First-principles data

crystal & symmetry & case & functional & remark & result & expt. \\
\hline
Au$_2$ClF$_3$ & #5 & C2 order with 50% unlike pairs & mBEEF & - & density of states within about 0.4 eV of the Fermi level 0.379 states/eV per atom & - \\
SnSi$_5$ & #21 & - & GLLB-SC & - & mean electron effective mass 0.29 electron masses & - \\
niobium & #229 & +1.6% biaxial strain in the (110) plane & r2SCAN & - & reflectance at 589 nm 54.12 %; extinction coefficient at 589 nm 3.181; refractive index at 193 nm 0.799; extinction coefficient at 193 nm 2.956 & unstrained Nb (Im-3m): refractive index = 2.89 (at 506 nm) \\
Fe$_5$CoNi & #8 & - & r2SCAN & - & lattice constant a 9.062 Å; lattice constant b 2.842 Å; lattice constant c 6.338 Å; density 8.167 g/cm³; mean distance to the nearest neighbour 2.452 Å; β of the conventional cell 98.70 ° & - \\
ZnSe & P63/mmc & - & PET-MAD-S 1.6 (machine-learned potential) & - & volume 22.6 Å³ per atom & ZnSe (F-43m): volume = 22.55 Å³/atom (diffraction) \\
La$_4$Ag$_2$MgGa & #166 & - & r2SCAN & - & density of states within about 0.2 eV of the Fermi level 1.136 states/eV per atom & - \\
C$_{22}$H$_{25}$Br$_2$NO$_2$S$_2$Sn & #2 & - & PBEsol & doubtful: it includes the strain energy of another functional's geometry & formation energy -0.09 eV per atom & - \\
Cs2SiAsP & Ima2 & - & PET-OMAD-S (machine-learned potential) & - & formation energy -0.51 eV per atom & - \\
tetragonal YC2 & I4/mmm & - & PBEsol+SOC & - & density of states within about 0.2 eV of the Fermi level 0.248 states/eV per atom; mean Fermi velocity 9.510 10⁵ m/s & - \\
V$_4$FeTe$_4$ & #87 & - & PBEsol & - & density of states within about 0.2 eV of the Fermi level 0.598 states/eV per atom; spin polarisation near the Fermi level 10.53 %; largest spin moment on one atom 1.693 μB & - \\
CaMg2Ir & Cmcm & - & SevenNet-l3i5 (machine-learned potential) & - & volume 22.6 Å³ per atom & - \\
FeBi$_2$ & #140 & spins up-up-down-down & r2SCAN & - & density of states within about 0.4 eV of the Fermi level 0.665 states/eV per atom; largest spin moment on one atom 2.956 μB & - \\
BaAg$_2$SiS$_3$Se & #35 & - & HSE06 & - & lattice constant a 9.620 Å; lattice constant b 9.746 Å; lattice constant c 8.222 Å; density 4.793 g/cm³; mean distance to the nearest neighbour 2.412 Å & - \\
Fe$_2$S$_3$N & #12 & C2/m order with 0% unlike pairs & HSE06 & - & density of states within about 0.4 eV of the Fermi level 0.081 states/eV per atom; spin polarisation near the Fermi level 0.26 %; largest spin moment on one atom 1.780 μB & - \\
C$_7$H$_4$BrNO & #4 & at 4 GPa & GW (G0W0@PBEsol) & - & calculated band gap 4.39 eV & - \\
Mn$_2$CrSnS$_6$ & #146 & - & HISS & - & net magnetic moment 1.20 μB per atom & - \\
Au8In2Bi & P-1 & - & PBEsol & - & density of states within about 0.4 eV of the Fermi level 0.316 states/eV per atom & - \\
CuAg$_5$As$_2$S$_8$ & #5 & at 1.5 GPa & r2SCAN & - & volume 21.2 Å³ per atom & - \\
Ca5Bi2O2 & P4/mmm & +1.2% biaxial strain in the (001) plane & GW (G0W0@HSE06) & - & onset of strong absorption (10 per μm) 2.670 eV; reflectance at 589 nm 24.07 %; refractive index at 589 nm 2.926; extinction coefficient at 589 nm 0.007; refractive index at 193 nm 1.380; extinction coefficient at 193 nm 2.228 & - \\
AuAlSe$_2$ & #122 & - & HSE06 & - & mean electron effective mass 0.11 electron masses & - \\
AuPd$_2$NiSn$_2$ & #156 & - & PBEsol & - & formation energy -0.34 eV per atom & - \\
Nb$_2$SnMoSe$_8$ & #25 & - & SCAN & - & density of states within about 0.4 eV of the Fermi level 0.585 states/eV per atom & - \\
CaAg2Sn2 & I4/mmm & - & HSE06 & - & calculated band gap 0.00 eV & - \\
C$_2$H$_{14}$F$_4$O$_5$SZr & #2 & - & LDA & - & calculated band gap 4.36 eV & - \\